crystal	space group	experimental value	method	average volume per atom [Å³ per atom]
Cu8 Li1 Zn5	C2/m	-	PBEsol	12.1
Au9CuAg2	Cmmm	-	HSE06	17.1
SrS	P63/mmc	SrS (Fm-3m): volume 27.26 Å³/atom (diffraction)	PBEsol	26.7
Hf2 Mo9 Ti1	Immm	-	PET-MAD-S 1.6 (machine-learned potential)	16.5
Cd1 Hg2 S5 Zn2	R3m	-	HSE06	23.4
Ca1 In1 O4 Sc1	Cmc2_1	-	SevenNet-0 (machine-learned potential)	12.6
Br2 Cl4 Cs1 Rb1 Te1	I-4m2	-	PBEsol	32.2
Ge2 P6 Si1 Zn3	C2	-	HSE06	19.7
Se4 Sr5 Te1	I4/m	-	PBEsol	31.0
Ba1 Sr1 Te2	P4/mmm	-	PBEsol	39.2
Mg2 O1 S4 Zn3	C2	-	HSE06	18.7
Co1 Mo1 Nb1 Ti1	Imm2	-	PBEsol	14.7